DFT-PBEsol gives In6P5N [C222] a volume of 23.4 Å³ per atom.

Experiment gives unstrained BaO (Fm-3m) a highest zone-centre phonon of 146 cm⁻¹ (infrared TO mode). vdW-DF2 predicts that B8 barium oxide (+2% isotropic strain within the (10$\bar{1}$0) plane) (remark: without LO-TO splitting) has a maximum zone-center phonon frequency (no LO-TO splitting) of 395 cm^-1.

DFT-PBEsol gives SnGeSi$_4$ [Imm2] a bulk modulus K of 77 GPa.

HISS gives Sn$_4$SrSe$_5$ [Immm] a calculated bandgap energy of 0.57 eV.

PET-MAD-S 1.6 (machine-learned potential) gives cubic perovskite CaSnO3 [Pm-3m] (remark: without LO-TO splitting) a maximum zone-center phonon frequency (no LO-TO splitting) of 753 cm^-1.

DFT-r2SCAN gives CaSe$_2$ [I4/mcm] a calculated bandgap energy of 0.76 eV.

optPBE-vdW predicts that RhCuMo$_2$ [I4/mmm] has an enthalpy of formation of 0.08 eV per atom.

evGW0@r2SCAN predicts that ordered Mg$_{0.25}$Zn$_{0.75}$S$_{0.5}$Se$_{0.5}$ [R3m] (-0.5% [0001] uniaxial strain) has a calculated bandgap energy of 3.12 eV.

DFT-HSE06 predicts that ordered CdPbSe$_{0.5}$S$_{1.5}$ [C2] has a volume of 24.1 Å³ per atom.

r2SCAN+D3(BJ) predicts that MoW$_2$S$_6$ [Cm] (+1.2% isotropic strain within the (001) plane) has a volume of 18.3 Å³ per atom.

DFT-HSE06 gives Ti4TaIr3 [I4/mmm] (remark: doubtful: it includes the strain energy of another functional's geometry) an enthalpy of formation of -0.84 eV per atom.

DFT (LDA) predicts that BiCdSrNa [F$\bar{4}$3m] has a lowest Γ-point phonon frequency excluding acoustic modes (imaginary reported as negative) of 57.58 cm^-1.

DFT-PBEsol gives Au$_4$V [I4/m] (remark: not the ground state) a lowest Γ-point phonon frequency excluding acoustic modes (imaginary reported as negative) of 72.48 cm^-1.

Measurements on MgS (Fm-3m) find a volume of 17.61 Å³/atom (diffraction). DFT (LDA) gives MgS [F-43m] a volume of 21.8 Å³ per atom.

DFT-PBEsol predicts that ordered Cd$_{0.5}$Hg$_{0.25}$Zn$_{0.25}$Te [R3m] has a lowest Γ-point phonon frequency excluding acoustic modes (imaginary reported as negative) of 20.47 cm^-1 and an in-plane (⊥ c) lattice thermal conductivity at room temperature of 2.486 W/(m K).

In experiments on RbPSe3 (P3121), the volume is 29.22 Å³/atom (100 K, diffraction). DFT-PBEsol gives RbPSe$_3$ [Immm] a volume of 29.6 Å³ per atom.

DFT-PBEsol predicts that AgCs$_2$I [P4/mmm] has a bulk modulus K of 11 GPa.

In the lab, unstrained AgAlSe2 (chalcopyrite, I-42d) shows a band gap of 2.55 eV. B3PW91 predicts that silver aluminum selenide (AgAlSe$_2$) [P3m1] (-1.5% biaxial strain parallel to (0001), zero out-of-plane strain) has a calculated bandgap energy of 2.12 eV.

SevenNet-0 (machine-learned potential) gives Cs$_3$SeO$_4$F [P$\bar{4}$3m] an isotropic aggregate V$_P$ of 2.836 km/s, a speed of sound (shear waves, polycrystal) of 1.496 km/s and an elastic Debye temperature θ$_D$ of 168.9 K.

DFT-PBEsol predicts that ZnCoRuTa [F$\bar{4}$3m] has a density of states within about 0.2 eV of the Fermi energy of 0.163 states/eV per atom, an avg. Fermi velocity v$_F$ of 3.622 10⁵ m/s, a shear modulus (VRH average) of 100.3 GPa, an E$_{Hill}$ of 264.4 GPa, a C$_{11}$ of 344.2 GPa and a C$_{12}$ of 189.3 GPa.

DFT-PBEsol gives ordered Mg$_{0.5}$CdZn$_{0.5}$SO [Pm] a bulk modulus K of 85 GPa.

DFT-PBEsol predicts that Ag$_5$YBa$_2$S$_6$ [C2/m] (+1% isotropic strain within the (010) plane) (remark: without LO-TO splitting) has a maximum zone-center phonon frequency (no LO-TO splitting) of 322 cm^-1.

PBEsol+D3(BJ) predicts that AlB$_2$P$_3$ [P3m1] (-1.5% [0001] uniaxial strain) has a volume of 14.0 Å³ per atom.

DFT-HSE06 gives ordered Cs$_{0.25}$Rb$_{0.25}$K$_{0.5}$CdAs [C2/m] (-1.2% [001] uniaxial strain) a calculated lowest direct band-gap energy E$_{dir}$ of 0.474 eV.

DFT-r2SCAN predicts that ordered In$_{0.2}$Al$_{0.8}$P$_{0.8}$As$_{0.2}$ [R3m] (-2% [1$\bar{1}$00] uniaxial strain) (remark: without LO-TO splitting) has a maximum zone-center phonon frequency (no LO-TO splitting) of 474 cm^-1.

DFT-HSE06 gives beryllium hydride (BeH$_2$) [I$\bar{4}$2d] (-1.2% [100] uniaxial strain) a calculated lowest direct band-gap energy E$_{dir}$ of 7.078 eV.

DFT-PBEsol gives BiInCdSe [R3m] an enthalpy of formation of -0.20 eV per atom.

DFT-PBEsol gives ordered SrAgP$_{0.5}$As$_{0.5}$ [Amm2] a volume of 23.3 Å³ per atom.

DFT-r2SCAN predicts that TaLi$_2$NaO$_4$ [C2/m] (remark: doubtful: the cell and its end members may not have kept one structure) has a mixing enthalpy with respect to C2/m Li$_3$TaO$_4$ and C2/m Na$_3$TaO$_4$ of 28.59 meV/atom.

HISS predicts that SnAlAg$_2$ [P4/mmm] has a calculated bandgap energy of 0.00 eV.

rVV10 gives 1T-Gd$_2$CCl$_2$ [P$\bar{3}$m1] an enthalpy of formation of -1.65 eV per atom.

DFT-HSE06 gives Al$_3$NPAs [P3m1] a volume of 17.5 Å³ per atom.